[r2SCAN] trigonal AlTiTaO6 (space group P312, #149): volume = 10.0 Å³ per atom
[r2SCAN+rVV10] orthorhombic K2TiO3 (space group Pna21, #33): density = 2.72 g/cm³, energy above competing phases = 41 meV/atom, cohesive energy = 5.21 eV/atom [measured: K2TiO3 (Cmcm): density 3.1 g/cm³]
[PBEsol] tetragonal TcOsAl2 (space group P4/nmm, #129): density = 10.35 g/cm³, states at Fermi level = 0.39 per eV per atom
[PBEsol] antifluorite Na2S (space group Fm-3m, #225): energy of formation = -1.07 eV per atom [measured: formation enthalpy -365 kJ/mol (298 K, thermochemical tables)]